First-principles data

| compound | space group | case | method | result | measured |
|---|---|---|---|---|---|
| NbTeI | R3m | - | r2SCAN+rVV10 | calculated density 6.59 g/cm^3; decomposition energy (negative if stable) 10 meV atom⁻¹; cohesive energy 4.19 eV per atom | - |
| RaAg2Tl | Pmma | - | anisotropic Eliashberg theory in PBEsol | superconducting transition temperature from anisotropic Eliashberg theory 0.5 K | - |
| TaPdTe5 | Cmcm | - | r2SCAN+rVV10 | calculated band gap 0.00 eV | band gap = 0 eV (layered orthorhombic, metallic, no gap) |
| CaMgC6P | P3m1 | wavelength: 633, thickness: 10 | r²SCAN | b* color value (+ yellow, − blue) -10; C* value in CIELAB colour space 10; α_sol (flat surface) 58 %; luminous transmittance T_lum at a film thickness of 10 nm 83 %; hyperbolic bandwidth 1.46 eV | - |
| Pd5Bi3 | P63/mcm | - | GGA-PBE | volume per atom 20.8 A^3/atom | - |
| La2Sn2O7 (lanthanum stannate) | Fd-3m | - | DD-r2SCANH with spin-orbit coupling | Eg^dir − Eg (DD-r2SCANH) 0.00 eV | - |
| Cd2GaTe2Br3 | P3m1 | - | r²SCAN | calculated density 5.20 g/cm^3; decomposition energy (negative if stable) 58 meV atom⁻¹; cohesive energy 2.44 eV per atom | - |
| NiSi6 | P-3m1 | - | r²SCAN | calculated band gap 0.00 eV | - |